First-principles data

[DFT-PBEsol] MgAl2O4 spinel (Fd-3m) (remark: without LO-TO splitting): highest optical phonon frequency at Γ = 747 cm^-1 [observed: highest zone-centre phonon = 768 cm⁻¹ (cubic spinel, single crystal, confocal Raman)]
[PET-OMAD-S (machine-learned potential)] AlTa₂Ti (P4/mmm): volume = 16.8 Å³/atom
[DFT-r2SCAN] VWN₂ (P6̄m2): min. optical phonon freq. at Γ (imag. as negative) = 210.2 cm^-1, ρph(300 K) in the ab plane = 17.97 μΩ-cm, c-axis ρe-ph at 300 K = 14.31 μΩ-cm, electron-phonon coupling strength λ = 0.529, 300 K electron mean free path = 5.436 nm
[DFT-PBEsol] antifluorite K2Se (Fm-3m): min. optical phonon freq. at Γ (imag. as negative) = 121.7 cm^-1, lattice thermal conductivity at 300 K, averaged over x, y and z = 2.849 W/m·K, average lattice thermal conductivity of the isotopically pure crystal at 300 K = 2.882 W/m·K
[DFT-r2SCAN] AgK₃Br₄ (Pm3̄m) (remark: doubtful): hole conductivity effective mass (directional harmonic mean) = 0.881 mₑ
[DFT-PBEsol] pyrite-type OsS2 (Pa-3): longitudinal sound velocity vl (polycrystalline) = 6.619 km s⁻¹, isotropic aggregate VS = 3.939 km s⁻¹, elastic-constant Debye temperature TD = 530.0 K
[DFT-r2SCAN] WTaC₂ (P6̄m2): electronic DOS in a window of about ±0.2 eV centered on the Fermi energy = 0.406 states/eV per atom
[DFT-PBEsol] Pd₂Si (Fm3̄m) (remark: doubtful): electronic DOS in a window of about ±0.2 eV centered on the Fermi energy = 0.579 states/eV per atom, average Fermi velocity = 5.601 10⁵ m/s, (ρλ)_avg over directions = 8.080 10⁻¹⁶ Ω m²
[PET-OMAD-S (machine-learned potential)] NbMo2B6 (R-3m): Hill shear modulus = 168.8 GPa, isotropic Young's modulus in the Voigt–Reuss–Hill (VRH) scheme = 419.6 GPa, maximum zone-centre vibrational frequency of the computational cell = 861.5 cm^-1, ΔE_mix vs. P6/mmm NbB₂ and P6/mmm MoB₂ = 2.960 meV atom⁻¹, isotropic Poisson ratio (VRH) = 0.243, longitudinal sound velocity vl (polycrystalline) = 8.222 km s⁻¹
[DFT-PBEsol] alpha-BeSO₄, +2.4% isotropic strain within the (001) plane: volume = 12.3 Å³/atom [observed: unstrained BeSO4 (I-4): volume = 11.59 Å³/atom (diffraction)]
[DFT-PBEsol] ordered Al₀.₂₅In₀.₇₅P (P4̄3m): volume = 24.0 Å³/atom
[PET-OMat-S (machine-learned potential)] Ga₂Au (Fm3̄m), +1.5% isotropic strain within the (001) plane: volume = 19.9 Å³/atom [observed: unstrained Ga2Au (Fm-3m): volume = 18.57 Å³/atom (diffraction)]